Calculated properties

CsCdBr3 (space group P63/mmc) | HSE06@PBE | calculated band gap: 4.0 eV [experimental value: optical gap 4.1 eV (experimental value quoted from earlier work)]
Sn2SSe3 (space group #11), two-dimensional crystal, 2-layer-thick film | PBE0@PBE | calculated band gap: 2.1 eV
Hf2SnO6, two-dimensional crystal | HSE06@PBE | calculated band gap: 5.2 eV
rock-salt magnesium selenide (001) (space group #225), d_slab = 13.6 Å | GGA-PBEsol | calculated band gap: 1.8 eV [experimental value: bulk MgSe (zincblende, F-43m): band gap 4.0 eV]